formula	space group	system	functional	remark	result	observed
FO4SeY	C2/m, no. 12	conduction electrons	r2SCAN + spin-orbit coupling	-	highest power factor over relaxation time (with a coefficient of at least 100 microvolt per K, 300 K) 8.4 ×10¹⁰ W/(m K² s)	-
orthorhombic GdO3Sc	-	-	PBEsol	without LO-TO splitting	highest zone-center phonon frequency 654 cm⁻¹	highest zone-centre phonon = 669 cm⁻¹ (single crystal, polarized Raman scattering at room temperature)